Calculated properties

| Compound | Space group | expt. | Method | r2SCAN electronic dielectric constant |
|---|---|---|---|---|
| In$_{3}$AsTe$_{6}$ | P$\bar{1}$, #2 | - | r2SCAN | 13.93 |
| Mg$_{2}$RuH$_{6}$ | Fm$\bar{3}$m, #225 | - | r2SCAN | 4.81 |
| Bi$_{2}$O$_{2}$BrCl | P4mm, #99 | - | r2SCAN | 5.75 |
| LiZnPO$_{4}$ | Pna2$_{1}$, #33 | - | r2SCAN | 2.58 |
| ordered Ga$_{0.5}$Al$_{0.5}$N | P3m1, #156 | Ga0.5Al0.5N (alloy, P63mc): electronic permittivity = 4.4 (film, in the basal plane, infrared ellipsometry) | r2SCAN | 4.77 |
| Pb$_{3}$CdSe$_{4}$ | R$\bar{3}$m, #166 | - | r2SCAN | 15.16 |
| wolframite-type ScNbO4 | P2/c | - | r2SCAN | 4.98 |
| CaBi$_{2}$O$_{6}$ | P$\bar{3}$1m, #162 | - | r2SCAN | 4.30 |
| ordered Mg$_{0.5}$Cd$_{0.5}$Te | R3m, #160 | - | r2SCAN | 6.09 |
| Mg2SnGeP4 | I-4 | - | r2SCAN | 8.27 |
| Ti$_{8}$O$_{13}$ | R$\bar{3}$, #148 | - | r2SCAN | 23.71 |
| ordered Mg$_{0.2}$Zn$_{0.8}$Te | I$\bar{4}$, #82 | - | r2SCAN | 7.14 |
| La$_{3}$Ga$_{5}$SiO$_{14}$ | P3, #143 | - | r2SCAN | 3.71 |
| BaGa$_{2}$SiS$_{6}$ | P1, #1 | - | r2SCAN | 5.20 |
| BaCuScTe$_{3}$ | Cmcm, #63 | - | r2SCAN | 9.46 |
| NaScTe2 | R-3m | - | r2SCAN | 7.89 |
| SrSc$_{2}$O$_{4}$ | Cmcm, #63 | - | r2SCAN | 4.20 |
| pyrite-type RuS2 | Pa-3 | - | r2SCAN | 14.44 |
| Sr$_{3}$ZnON$_{2}$ | P4/mmm, #123 | - | r2SCAN | 4.98 |
| Ag$_{2}$SO$_{3}$ | P2$_{1}$/c, #14 | - | r2SCAN | 4.25 |
| ErYAl$_{2}$O$_{6}$ | Pmc2$_{1}$, #26 | - | r2SCAN | 3.81 |
| CsSnS3 | P-1 | - | r2SCAN | 4.19 |
| Na2Sn4O9 | P-3c1 | - | r2SCAN | 3.83 |
| rock salt BaO | Fm$\bar{3}$m, #225 | electronic permittivity = 3.9 (square of refractive index) | r2SCAN | 3.88 |